crystal & symmetry & system & method & remark & minimum direct band gap Eg (G0W0 on r2SCAN) [eV] & difference between the direct and fundamental band gaps (G0W0 from r2SCAN) [eV] & experimental value \\
\hline
K2SnZn & Cmcm & start: r²SCAN & G0W0 from r²SCAN & - & 1.18 & 0.34 & - \\
CuS2Sc & P3m1 & - & G0W0 from r²SCAN & - & 2.47 & 0.75 & smallest direct gap 2.3 eV (optical absorption) \\
Cs10Pb5Rb2S4Sn3Ti & P1 & start: r²SCAN & G0W0 from r²SCAN & - & 1.94 & 0.21 & - \\
LuMgN5O15 & P1 & - & G0W0 from r²SCAN & - & 8.35 & 0.07 & - \\
Cs2(H3PO4)(SeO4) & P21/c & - & G0W0 from r²SCAN & - & 8.27 & 0.02 & - \\
Cu8F32K5Tb & P422 & start: r²SCAN & G0W0 from r²SCAN & 4f levels left out & 5.57 & 0.00 & - \\
CsCl-type AuCs & Pm-3m & start: r²SCAN & G0W0 from r²SCAN & - & 3.09 & 0.67 & - \\
RbSrSi2NH6F22 & P1 & - & G0W0 from r²SCAN & - & 10.90 & 0.00 & - \\